With r2SCAN meta-GGA, we obtain for neutral V_O (next to 6 Mg) in MgZnO₂ in R-3m, No. 166 (32-atom host supercell, chemical potentials taken from the elemental phases) a formation energy of 7.3 eV.
Calculations on Zr₄CoAu(100) surface in I422, No. 97 (13.3 Å slab) with RPBE yield a work function of 3.0 eV.
Calculations on a free-standing 2D crystal of BiScSTe₂ in R3m, No. 160 (1L nanosheet) with DFT (PBEsol) (remark: doubtful) yield an electron affinity of 4.9 eV.
Calculations on a sheet of MoSeS in P-3m1 (1 layer) with PW91 yield a computed smallest direct gap of 1.691 eV.
Calculations on the (110) surface of InAlSb2 in I-42d (4.5 Å film) with PET-OMat-S (machine-learned potential) yield a surface energy of 0.4 J/m2.
With DFT (PBEsol), we obtain for neutral In_Al in In₂AlSb₂As in P3m1, No. 156 (simulation box of 24 atoms) a mean outward shift of the defect site's first shell of neighbours of 0.112 Å and a largest shift of a host atom of 0.128 Å.
Calculations on Mg₃ZnCd₂Te₆ in P31m, No. 157 with PET-OMat-S (machine-learned potential) yield a bulk modulus of 35 GPa.
With optB86b-vdW, we obtain for B2 ScCu in Pm-3m a density of states within about 0.2 eV of the Fermi level of 0.697 states/eV per atom and a mean Fermi velocity of 4.781 10⁵ m/s.
Calculations on As_Te in cadmium(II) telluride (1 out of 16) with PBE+D3 yield a substitution energy of 1.5 eV.
Calculations on Mg₂SiGeAs₄ in I-4, No. 82 with HSE06@PBE yield a computed band gap of 1.8 eV.
Calculations on neutral Se_Te in Ga₄TeSe₃ in P3m1, No. 156 (32-atom host supercell, chemical potentials taken from the elemental phases) with PBE+D4 (remark: doubtful: it includes the strain energy of another functional's geometry) yield a formation energy of -0.7 eV.
Calculations on the (110) surface of Si2CGe in Pmc21 (12.0 Å film) with PET-MAD-S 1.6 (machine-learned potential) yield a surface energy of 0.9 J/m2.
Calculations on Y₂MgSe₄ spinel with DFT (PBEsol) yield a formation energy of -1.7 eV/atom.
Calculations on GaAl₂NP₂(100) surface in I-4m2, No. 119 (7.3 Å slab) with DFT (PBE) yield a surface energy of 0.8 J/m2.
With r2SCAN meta-GGA, we obtain for rutile molybdenum(IV) oxide(001) surface in P4₂/mnm, No. 136 (4.0 Å slab) (remark: doubtful) a work function of 3.4 eV. As measured, MoO2 (monoclinic distorted rutile, P21/c) has a work function of 5.15 eV (VLEED).
Calculations on neutral Wᵢ in W₄S₅Se₃ in P3m1, No. 156 (simulation box of 36 atoms) with PBE+D3(BJ) yield a computed gap between filled and empty levels of 0.000 eV.